First-principles data

Q: What does HISS give for a (10-10) film of Be3N2 (about 7 Å thick)?
A: The theoretical E_g (direct) is 4.443 eV.

Q: What does DFT-LDA give for a nanosheet of bismuth tellurochloride [P63mc] (2L)?
A: The theoretical E_g (direct) is 0.995 eV.
As measured, BiTeCl (P63mc) has a band gap of 0.77 eV (an absorption edge that doping may raise slightly, at 5 K, by infrared transmission, on thin flakes).

Q: What does DFT (PBEsol) give for the (100) surface of CdZn4Se4Te [Imm2] (8.2 Å film)?
A: The theoretical E_g (direct) is 1.547 eV.

Task: estimate the DFT (PBEsol) result for the (010) surface of Ba2GaSnAs [P21/m] (4.6 Å film).
Answer: theoretical E_g (direct) 0.873 eV

Q: What does HLE17 give for bismuth telluride [R3m]?
A: The theoretical E_g (direct) is 0.712 eV.
In experiments on Bi2Te3 (R-3m), the smallest direct gap is 0.18 eV.

Task: estimate the r2SCAN meta-GGA result for the (100) surface plane of Rb2CaCl2I2 [I4/mmm] (13.3 Å thick).
Answer: theoretical E_g (direct) 4.433 eV

Task: estimate the HISS result for ordered Mg0.4Cd0.6Te [Imm2].
Answer: theoretical E_g (direct) 2.491 eV
When Mg0.4Cd0.6Te (alloy, F-43m) is measured, the band gap is 2.35 eV (film, 5 K).

Q: What does HSE06 hybrid DFT give for the (010) surface plane of zinc telluride [Pmmn] (13.2 Å thick)?
A: The theoretical E_g (direct) is 2.429 eV.
Experiment gives bulk ZnTe (F-43m) a band gap of 2.39 eV (2 K).

Q: What does mBEEF give for the (010) surface plane of Ag2GeTe3 [Cc] (6.7 Å thick)?
A: The theoretical E_g (direct) is 0.651 eV.

Task: estimate the HSE06 hybrid DFT result for Pb2Ti3O8 [C2/m].
Answer: theoretical E_g (direct) 3.334 eV

Task: estimate the EV93 result for the (010) surface plane of BiGaSe3 [P21/m] (15.6 Å thick) (remark: doubtful: the cells may differ in a second way, such as a distortion that only some of them made, so their differences needn't come from the stated change).
Answer: theoretical E_g (direct) 1.163 eV

Q: What does HISS give for the (010) surface plane of ordered Cd0.5Hg0.5Se [Cm] (4.3 Å thick)?
A: The theoretical E_g (direct) is 2.547 eV.